{"formula": "Sn2C3Si3", "sg": "P3m1", "xc": "GGA-PBE", "remark": "doubtful", "density of states N(E) averaged over approximately E_F ± 0.2 eV [states/eV per atom]": 0.063}
{"formula": "alpha-GeS", "xc": "rVV10", "D_calc [g/cm^3]": 3.912, "mean nearest-neighbor separation [Å]": 2.486, "unit-cell parameter a [Å]": 10.81, "cell parameter along the b axis [Å]": 3.724, "unit-cell parameter c [Å]": 4.417, "min. NN distance for Ge [Å]": 2.486, "measured": "density = 4.2 g/cm³ (orthorhombic, B16 type), a = 10.44, b = 3.65, c = 4.3 Å (diffraction, on the paper's own axes)"}
{"formula": "Ti4CoAlN2", "sg": "P-6m2", "case": "uniaxial strain ∥ [0001]: -3%", "xc": "WC", "mean atomic volume [Å³ per atom]": 12.0}
{"formula": "ordered W0.5Mo0.5S0.5Se1.5", "sg": "P3m1", "case": "biaxial ε_∥ = +2%, (0001) plane", "xc": "PBE0@PBE", "calculated E_gap [eV]": 1.80}